Calculated properties

| Formula | Symmetry | System | Method | Remark | Result | lab value |
|---|---|---|---|---|---|---|
| ordered W0.5Mo0.5Si2 | Cmmm | - | PBE | - | DOS within ~0.4 eV of E_F 0.112 states/eV per atom | - |
| ordered GaSb0.75As0.25 | P-43m | - | PBEsol | - | DOS within ~0.4 eV of E_F 0.040 states/eV per atom; Voigt–Reuss–Hill shear modulus 32.63 GPa; Young's modulus (Voigt–Reuss–Hill average) 81.69 GPa; GaAs–GaSb mixing energy (F-43m endmembers as reference) 21.79 meV atom⁻¹; ν_VRH 0.252; theoretical Vickers hardness (H_v, empirical model) 4.927 GPa | - |
| TaMoS2Se2 | P-6m2 | Cl replacing S, ε_biaxial = -3%, strain plane (0001) in the ordered-cell basis, doping level 1/8 | rev-vdW-DF2 | - | DOS within ~0.4 eV of E_F 0.621 states/eV per atom | - |
| InBP2 | R3m | Hg replacing In, 1 in every 7 substituted | PBE+D3(BJ) | - | DOS within ~0.4 eV of E_F 0.144 states/eV per atom | - |
| FeCoPtNi | Pmmm | Zn replacing Co, x_Zn = 25% | PBEsol | - | DOS within ~0.4 eV of E_F 0.800 states/eV per atom; spin polarisation near the Fermi level -43.00 %; total magnetization of the cell 20.16 Bohr magnetons; largest on-site spin moment 2.850 Bohr magnetons | - |
| rock-salt zirconium monocarbide | - | - | PBEsol | - | DOS within ~0.4 eV of E_F 0.158 states/eV per atom | - |
| HfZrTiN3 | Imm2 | neutral vacant Hf site, 30-atom supercell | PBEsol | - | DOS within ~0.4 eV of E_F 0.291 states/eV per atom | - |
| Nb3CN2 | Amm2 | - | r2SCAN | doubtful: the average over energy may be far from the value at the Fermi level itself, and can even change the other way | DOS within ~0.4 eV of E_F 0.239 states/eV per atom | - |
| CoNi3Si8 | Fmmm | neutral Ni-on-Si antisite, 24-atom cell | PBE | - | DOS within ~0.4 eV of E_F 0.308 states/eV per atom | - |
| Si4C3Ge | Cm | As replacing C (site 2 of 3), x_As = 16.7% | PW91 | - | DOS within ~0.4 eV of E_F 0.117 states/eV per atom | - |
| GeCSi6 | R3 | Sb replacing Ge, 1 in every 4 substituted | PBEsol | doubtful | DOS within ~0.4 eV of E_F 0.205 states/eV per atom | - |
| MoSi7C8 | R3m | Ga replacing Si (site 5 of 7), x_Ga = 14.3% | PBEsol | doubtful: the average over energy may be far from the value at the Fermi level itself, and can even change the other way | DOS within ~0.4 eV of E_F 0.112 states/eV per atom | - |
| CoPd | P4/mmm | - | PBE | - | DOS within ~0.4 eV of E_F 1.259 states/eV per atom; spin polarisation near the Fermi level -77.35 %; largest on-site spin moment 1.999 Bohr magnetons; direction-averaged Drude plasma frequency 6.578 eV; intraband plasma frequency ω_p (E ∥ ab) 6.593 eV; ω_p ∥ c 6.547 eV | CoPd (alloy, Fm-3m): ordered moment 2 μB (for Co, neutron diffuse scattering) |
| SnCoO2 | R-3m | - | PBEsol | - | DOS within ~0.4 eV of E_F 0.303 states/eV per atom | - |
| fcc gold | - | substitutional Ag, 1 in every 27 substituted | PBEsol | doubtful | DOS within ~0.4 eV of E_F 0.337 states/eV per atom | - |
| SrCoO2 | P3_121 | - | r2SCAN | - | DOS within ~0.4 eV of E_F 0.311 states/eV per atom; spin polarisation near the Fermi level -99.35 %; largest on-site spin moment 2.279 Bohr magnetons | - |
| IrCoAl2 | P4/mmm | - | LDA | - | DOS within ~0.4 eV of E_F 0.349 states/eV per atom; largest on-site spin moment 0.001 Bohr magnetons | - |
| ordered Hf0.5Ti0.5Si2 | P2/c | neutral antisite Ti on the Hf sublattice, 24-atom supercell | PBE | - | DOS within ~0.4 eV of E_F 0.349 states/eV per atom | - |
| CdNiS2 | P3m1 | - | LDA | doubtful: the average over energy may be far from the value at the Fermi level itself, and can even change the other way | DOS within ~0.4 eV of E_F 0.812 states/eV per atom; spin polarisation near the Fermi level -25.28 % | - |
| cubic niobium monocarbide | - | O replacing C, 1 in every 16 substituted | PBE | - | DOS within ~0.4 eV of E_F 0.340 states/eV per atom | - |
| dinickel boride (Ni2B) | I4/mcm | Cu replacing Ni, 1 in every 16 substituted | PBE | - | DOS within ~0.4 eV of E_F 0.596 states/eV per atom | - |
| Hf2Ti2CN3 | R-3m | P substituting for N (next to 3 Hf and 3 Ti), 16.7% P | PBE | - | DOS within ~0.4 eV of E_F 0.323 states/eV per atom | - |
| NbPS | Immm | neutral interstitial Li, 30-atom supercell | PBE | - | DOS within ~0.4 eV of E_F 0.511 states/eV per atom | - |
| SrNi2As2 | I4/mmm | at a (001) biaxial strain of +3%, indices referred to the ordered structure's axes | PBE | - | DOS within ~0.4 eV of E_F 0.596 states/eV per atom | - |
| NiTi | P2_1/m | Ag replacing Ni, 25% Ag doping, -1.5% biaxial strain in the (010) plane | revPBE | - | DOS within ~0.4 eV of E_F 1.113 states/eV per atom | - |
| Si3C | R3m | - | PBEsol | - | DOS within ~0.4 eV of E_F 0.253 states/eV per atom | - |
| elemental silver (Ag) | Fm-3m | substitutional Au, 1 in every 27 substituted | PBEsol | doubtful: the k-mesh, or the interpolation on it, may be too coarse | DOS within ~0.4 eV of E_F 0.305 states/eV per atom | - |
| Si2CGe | P-4m2 | As replacing Ge, 1 in every 8 substituted | PBE | - | DOS within ~0.4 eV of E_F 0.139 states/eV per atom | - |
| Pd3Pb | Pm-3m | - | r2SCAN | doubtful | DOS within ~0.4 eV of E_F 0.228 states/eV per atom | - |
| L12 NbCo3 | - | Ta replacing Nb, 1 in every 8 substituted | r2SCAN | - | DOS within ~0.4 eV of E_F 0.835 states/eV per atom | - |
| CeLaRu4 | F-43m | Ba substituting for Ce, 1 in 4 | PW91 | - | DOS within ~0.4 eV of E_F 1.415 states/eV per atom | - |
| Li3Mg3Ag2 | Amm2 | Au replacing Mg (site 1 of 2), x_Au = 16.7% | vdW-DF-C09 | - | DOS within ~0.4 eV of E_F 0.361 states/eV per atom | - |